Compound & Space group & System & Theory & Remark & Result & observed \\
\hline
cubic Br$_{6}$Rb$_{2}$Te & - & on the r2SCAN+rVV10 structure & G0W0 and the Bethe-Salpeter equation, for the lowest exciton, which may be dark or indirect & estimated for the indirect exciton, with the direct one at 3.27 eV & theoretical E$_{g}$ (optical) 2.91 eV & optical gap = 2.07 eV (powder, UV-visible absorption edge) \\
zinc blende SZn & F$\bar{4}$3m, No. 216 & - & DFT-PBE & without LO-TO splitting & top zone-centre optical mode 260 1/cm & highest zone-centre phonon = 277.5 cm⁻¹ (16 K, Raman scattering) \\
spinel-type C$_{4}$CdK$_{2}$N$_{4}$ & - & - & revPBE+D3 & - & K$_{0}$ 13 GPa & - \\
Al$_{3}$H$_{6}$KO$_{14}$S$_{2}$ & R$\bar{3}$m, No. 166 & - & revTPSS & - & cell volume per atom 9.6 Å³/atom & volume = 9.32 Å³/atom (diffraction) \\
B$_{6}$Ba & Pm$\bar{3}$m, No. 221 & - & DFT (LDA) & - & theoretical band gap E$_{g}$ 0.00 eV & - \\
calcite-type VBO3 & R-3c & - & r²SCAN+rVV10 & - & cell parameter a 4.614 Å; unit cell dimension c 14.446 Å & a = 4.573, c = 14.32 Å (diffraction) \\
filled skutterudite CeRu4Sb12 & - & - & DFT (LDA) & - & cell volume per atom 22.8 Å³/atom & - \\
CuS$_{4}$V$_{2}$ & Fd$\bar{3}$m, No. 227 & - & DFT-PBE & - & cell parameter a 9.836 Å & a = 9.808 Å (295 K, powder X-ray diffraction) \\
spinel Cr$_{2}$NiO$_{4}$ & Fd$\bar{3}$m, No. 227 & - & vdW-DF3-opt2 & - & ΔH$_{f}$ -1.76 eV/atom & formation enthalpy = -1375.7 kJ/mol (cubic, 298 K) \\
Cs2CuNbSe4 & Fddd & - & r²SCAN0 & - & ΔH$_{f}$ -1.26 eV/atom & - \\
monoclinic Cu2GeS3 & Cc & - & LAK & - & ΔH$_{f}$ -0.45 eV/atom & formation enthalpy = -213.7 kJ/mol, or -0.3691 eV/atom (298 K, EMF with Cu4RbCl3I2 solid electrolyte) \\
higher manganese silicide Mn$_{15}$Si$_{26}$ & - & - & r²SCAN+D3 & - & μ$_{spin}$(Mn) 0.40 μ_B & - \\
hedenbergite (CaFeO$_{6}$Si$_{2}$) & - & - & vdW-DF3-opt2 & - & K$_{0}$ 123 GPa & bulk modulus = 119 GPa (hedenbergite, K' assumed 4, DAC powder XRD) \\
wolframite NiO$_{4}$W & - & - & PBE+D3 & of the electrons alone, at long wavelengths & real part of the refractive index 2.94; birefringence Δn 0.205 & - \\
Fe3Al2Si3O12 & Ia-3d & - & MS2 & - & theoretical band gap E$_{g}$ 1.10 eV & - \\
Mo$_{3}$Ni$_{2}$O$_{8}$ & P6$_{3}$mc, No. 186 & - & optB86b-vdW & - & cell volume per atom 10.8 Å³/atom & - \\
Cu4O3 & I41/amd & on the r2SCAN structure & PBEsol-1/2 & - & theoretical band gap E$_{g}$ 0.26 eV & Cu4O3 (I41/amd): band gap = 1.5 eV (film, optical absorption) \\
B$_{4}$Li$_{2}$O$_{7}$ & I4$_{1}$cd, No. 110 & - & BEEF-vdW, with its ensemble's spread & - & ΔH$_{f}$ -2.42 eV/atom & formation enthalpy = -804 kcal/mol, or -2.68 eV/atom (298 K) \\
cotunnite-type PbBr2 & Pnma & - & r²SCAN+D3 & - & theoretical min. direct gap 3.69 eV & optical gap = 3.93 eV (8 K, two-photon excitation spectroscopy) \\
iron pyrite (FeS$_{2}$) & - & - & RPBE & - & ion-clamped dielectric constant 20.4 & electronic permittivity = 21.32 (infrared reflectivity oscillator fit) \\
SrFe2As2 & I4/mmm & - & optB88-vdW & - & μ$_{spin}$(Fe) 1.77 μ_B & ordered moment = 1.01 μB (for Fe, in the slightly orthorhombic phase below 205 K, at 1.5 K, by neutron diffraction, on a powder) \\
γ-AlTi & - & - & r²SCAN+D3 & - & polycrystalline shear modulus G 81.8 GPa; isotropic Young's modulus 202 GPa; orientation-averaged Poisson's ratio 0.234; elastic stiffness constant C$_{11}$ 227 GPa; elastic stiffness constant C$_{12}$ 61.5 GPa; elastic stiffness constant C$_{13}$ 92.2 GPa & AlTi (γ, P4/mmm): shear modulus = 75.7 GPa (298 K), Young's modulus = 175 GPa, Poisson's ratio = 0.238 \\
MnP-type AsCr & - & - & r²SCAN0 & - & cell volume per atom 17.1 Å³/atom & volume = 15.57 Å³/atom (diffraction) \\
Si$_{3}$U & Pm$\bar{3}$m, No. 221 & - & LAK & - & ΔH$_{f}$ -0.22 eV/atom & formation enthalpy = -130.5 kJ/mol (cubic, 298 K) \\